First-principles data

formula & space group & case & theory & remark & computed smallest valence-to-conduction band gap at the same k-point [eV] & observed \\
\hline
CdZn3O4 & P3m1 & - & PBE0@PBE & - & 2.299 & CdZn3O4 (alloy, P63mc): band gap 2.46 eV (film, near-band-edge luminescence) \\
ordered Ba0.5Ca0.5TiO3 & No. 225 & - & DFT (PBEsol) & - & 1.847 & - \\
Sn8S3Se3Te2 & Pm & -3% uniaxial strain along [100] & optB88-vdW & - & 0.544 & - \\
Cu3NbSe3S & No. 160 & - & hybrid DFT (HSE06) & - & 2.792 & - \\
ordered Ge0.25Si0.75 & No. 10 & +1.6% biaxial strain in the (001) plane & DFT (PBEsol) & - & 0.215 & - \\
SnCSi6 & No. 111 & +2.25% uniaxial strain along [001] & B3LYP & doubtful: the k-points may have missed a band edge, or a crossing of bands & 0.744 & - \\
magnesium phosphide & No. 164 & - & LDA (VWN) & - & 1.679 & Mg3P2 (Ia-3): band gap 1.6 eV (approximate value) \\
CsGaS2-mC16 & C2/c & - & HSE06@PBE & - & 4.040 & - \\
ordered Cd0.75Mg0.25S & No. 65 & - & BLYP & doubtful: the gap is so narrow that the bands may be crossed or inverted & 0.128 & - \\
Ge2Si & Imm2 & at 4 GPa & hybrid DFT (HSE06) & - & 1.625 & - \\
Mg2InAl3O8 & R-3m & -1.5% biaxial strain in the (10-10) plane & DFT (PBEsol) & - & 3.684 & - \\
InBN2 & No. 156 & - & GW (G₀W₀@PBE) & - & 1.293 & - \\
lithium bismuthide & No. 194 & - & HSE06@PBE & - & 1.523 & - \\
AlBP2 & No. 6 & +1% uniaxial strain along [001] & PBE0@PBE & - & 1.954 & - \\
ScGa3O6 & No. 8 & - & DFT (PBEsol) & - & 2.842 & - \\
AlGaN2 & R-3m & on the lattice of ScGaN2 & WC & - & 1.492 & - \\
ordered Mg0.25Zn0.75O & No. 121 & - & GLLB-SC & - & 3.192 & Mg0.25Zn0.75O (alloy, wurtzite, P63mc): band gap 3.8 eV (film, 300 K, optical absorption) \\
α-cesium chloride & No. 221 & - & GW (G₀W₀@PBE) & - & 7.486 & band gap 8.3 eV (CsCl type, mostly low-temperature values) \\
bismuth antimonate & No. 65 & +1.6% uniaxial strain along [010] & GW (G₀W₀@PBE) & - & 2.773 & - \\
ordered Zr0.25Ti0.75O2 & No. 21 & - & DFT (PBEsol) & - & 2.227 & - \\
MgTiGeO5 & No. 38 & -1.2% biaxial strain in the (010) plane & r2SCAN+rVV10 & - & 3.378 & - \\
PHF2 & No. 19 & - & HSE06@PBE & - & 4.270 & - \\
germania & No. 46 & - & PBE+D3(BJ) & - & 3.565 & GeO2 (rutile, P42/mnm): band gap 4.68 eV \\
tungsten disulfide & - & two-dimensional crystal, +1% biaxial strain in its plane & DFT (r2SCAN) & - & 1.809 & - \\